Simulation summary

r2SCAN meta-GGA predicts that LiPr4Ge4 (space group Pnma) has an EFG tensor eigenvalue Vzz for Li of -0.06 ×10²¹ V/m², a ηQ(Li) of 0.83, a magnitude of the Li quadrupole coupling constant of 0.061 MHz and a maximum lithium nuclear quadrupole resonance (NQR) frequency of 0.034 MHz.
r2SCAN meta-GGA predicts that BeLiRbH₄ (space group P2₁/m) has an average QTAIM atomic volume of Rb of 26.5 Å³, an average QTAIM atomic volume of Li of 3.9 Å³, an average QTAIM atomic volume of Be of 2.2 Å³ and an average QTAIM atomic volume of H of 13.5 Å³.
r2SCAN meta-GGA gives YbCoGa5 (space group P4/mmm) (remark: metallic, and in good metals electrons carry most of the heat) a K/G of 1.45, a speed of sound (longitudinal) of 4.62 km/s, a speed of sound (transverse waves) of 2.77 km/s, a Debye-averaged speed of sound of 3.07 km/s, a characteristic Debye temperature Θ of 358 K and a minimum lattice thermal conductivity κ_min of 0.87 W/mK.
r2SCAN meta-GGA gives Au₂ScLa₂ (space group P4/mbm) a plasma frequency of 2.75 eV, a Fermi velocity vF (rms) of 2.58 ×10⁵ m/s, a bulk resistivity × electron mean free path of 18.3 ×10⁻¹⁶ Ω m², a lowest free-carrier plasma energy of 2.65 eV, a maximum Drude plasma frequency of 2.93 eV and a figure of merit ρλ along the optimal transport axis of 15.2 ×10⁻¹⁶ Ω m².
r2SCAN meta-GGA predicts that Rh₄Sc₃Ge (space group P4/mmm) has a hyperbolic window width of 0.00 eV and a mean ε2 over 800–2500 nm (interband only, no Drude term) of 33.
r2SCAN meta-GGA gives In₃Zr₁₀Sb₃ (space group P6̄2m) a C11 of 194 GPa, a C12 of 102 GPa, a C13 of 46.3 GPa, a C33 of 211 GPa and a C44 of 51.3 GPa.
r2SCAN meta-GGA gives AmAcN₂ (space group R3̄m) an intensity reflection coefficient at 450 nm of 28 %, an intensity reflection coefficient at 550 nm of 33 %, an intensity reflection coefficient at 633 nm of 28 % and an intensity reflection coefficient at 650 nm of 27 %.
r2SCAN+rVV10 gives Zn2SiTe4 (space group P-42m) an average QTAIM atomic volume of Zn of 16.9 Å³, an average QTAIM atomic volume of Si of 15.1 Å³ and an average QTAIM atomic volume of Te of 42.2 Å³.
r2SCAN meta-GGA predicts that AuAg₅Y₆ (space group Cmmm) has a σ_abs/V for a small spherical nanoparticle in water at λ = 400–700 nm of 34 μm²/μm³ and a σ_abs/V for a small spherical nanoparticle in water at λ = 700–1350 nm of 7.2 μm²/μm³.
r2SCAN meta-GGA gives half-Heusler TiPtSn (space group F-43m) an E above hull of 0.0 meV/atom, an E_coh per atom of 5.48 eV/atom, a ρ of 10.14 g cm⁻³ and a SOC-corrected formation energy of -0.931 eV/atom.
r2SCAN meta-GGA gives Ti2TaMo2 (space group R-3m) an EFG tensor eigenvalue Vzz for Ti of -0.31 ×10²¹ V/m², a ηQ(Ti) of 0.00, a magnitude of the Ti quadrupole coupling constant of 1.83 MHz, a maximum titanium nuclear quadrupole resonance (NQR) frequency of 0.392 MHz, an EFG tensor eigenvalue Vzz for Ta of 5.23 ×10²¹ V/m² and a ηQ(Ta) of 0.00.
r2SCAN meta-GGA predicts that UPaSbN₂ (space group I4mm) has a plasma frequency of 0.45 eV, a Fermi velocity vF (rms) of 1.31 ×10⁵ m/s, a bulk resistivity × electron mean free path of 366 ×10⁻¹⁶ Ω m², a lowest free-carrier plasma energy of 0.24 eV, a maximum Drude plasma frequency of 0.52 eV and a figure of merit ρλ along the optimal transport axis of 279 ×10⁻¹⁶ Ω m².
r2SCAN+U gives Pu₂LuO₆ (space group Immm) an on-site magnetic moment m_Pu of 3.33 Bohr magnetons.
r2SCAN with spin–orbit coupling gives SrGeSeO₆ (space group P312) a valence-band spin splitting of 5 meV and a magnitude of the conduction-band spin splitting of 0.00 meV.
r2SCAN+rVV10 predicts that ZrPaBr₅ (space group P2₁/m) has an average QTAIM atomic volume of Pa of 22.9 Å³, an average QTAIM atomic volume of Zr of 16.3 Å³ and an average QTAIM atomic volume of Br of 31.9 Å³.
r2SCAN meta-GGA predicts that Ni₃CoSc₄ (space group P4/mmm) has an average volume per atom of 15.6 Å³/atom.
r2SCAN+rVV10 predicts that Al₂NaRbCl₈ (space group R3̄) has an average QTAIM atomic volume of Rb of 28.9 Å³, an average QTAIM atomic volume of Na of 9.4 Å³, an average QTAIM atomic volume of Al of 4.5 Å³ and an average QTAIM atomic volume of Cl of 33.7 Å³.
r2SCAN meta-GGA gives Ga₂CuRh₄Mg (space group P4/mmm) an average volume per atom of 13.5 Å³/atom.
r2SCAN meta-GGA predicts that Y3Co7Si2 (space group R-3m) has an occupation n_4d per Y atom of 2.3, an EF-referenced center of mass of the occupied Y 4d partial DOS of -2.50 eV, an occupation n_3d per Co atom of 7.8, an EF-referenced center of mass of the occupied Co 3d partial DOS of -2.38 eV, an occupation n_3p per Si atom of 3.0 and an EF-referenced center of mass of the occupied Si 3p partial DOS of -4.25 eV.
r2SCAN+rVV10 predicts that CmOBr (space group P4/nmm) has a Cm–O nearest-neighbor distance of 2.31 Å and a Cm–Br nearest-neighbor distance of 3.19 Å.
r2SCAN+rVV10 predicts that C₆HCl₄NO₂ (space group P1̄) has an average volume per atom of 15.6 Å³/atom. Measurements on it find a volume of 16.62 Å³/atom (293 K, diffraction).
HSE06 hybrid DFT predicts that CuRa₂O₃ (space group Immm) has a computed VBM–CBM gap of 2.50 eV.
r2SCAN meta-GGA gives Al₂CuPd₃Hf₂ (space group P3m1) a L* value of 69, an a* value of -3, a colour coordinate b* of -5 and a chroma in the CIE L*a*b* colour space of 5.
r2SCAN meta-GGA gives Au₄SrBa₄ (space group C2/m) an incompressibility of 23 GPa.
r2SCAN meta-GGA predicts that PtNb₅ (space group Cmmm) has a nearest-neighbour Nb–Nb distance of 2.82 Å and a nearest-neighbour bond length d(Nb–Pt) of 2.82 Å.
r2SCAN+rVV10 shifted to the HSE06 gap gives GaCsTe₂ (space group C2/c) a long-wavelength index of refraction of 2.42, a high-frequency relative permittivity of 5.86, a RI at 589 nm of 2.67, a double refraction at long wavelengths of 0.062, a birefringence at 589 nm of 0.142 and an optical absorption edge at 1 μm⁻¹ (direct transitions only) of 2.47 eV.
r2SCAN+rVV10 gives ScGe₃Te₆ (space group P2₁/m) a nearest-neighbour bond length d(Ge–Te) of 2.62 Å and a nearest-neighbour bond length d(Sc–Te) of 3.00 Å.
r2SCAN meta-GGA gives PtPdGe₂ (space group P2₁/m) an incompressibility of 145 GPa.
r2SCAN meta-GGA predicts that CaCu2GaGe (space group Imm2) has an intensity reflection coefficient at 450 nm of 54 %, an intensity reflection coefficient at 550 nm of 49 %, an intensity reflection coefficient at 633 nm of 47 % and an intensity reflection coefficient at 650 nm of 47 %.
r2SCAN meta-GGA predicts that Co₃Fe₅ (space group Cmmm) has a position of the reflectivity dip of 520 nm and a reflectance R(λ_dip) of 51 %.
r2SCAN meta-GGA gives CuLuSrS₃ (space group Cmcm) a magnitude of the Lu quadrupole coupling constant of 229 MHz, a maximum lutetium nuclear quadrupole resonance (NQR) frequency of 47.2 MHz, an EFG tensor eigenvalue Vzz for Cu of 1.28 ×10²¹ V/m², a ηQ(Cu) of 0.84, a magnitude of the Cu quadrupole coupling constant of 6.83 MHz and a maximum copper nuclear quadrupole resonance (NQR) frequency of 3.79 MHz.
r2SCAN+rVV10 predicts that LiCsSiP₂ (space group C2/m) has an E above hull of 52 meV/atom, an E_coh per atom of 3.44 eV/atom and a ρ of 3.15 g cm⁻³.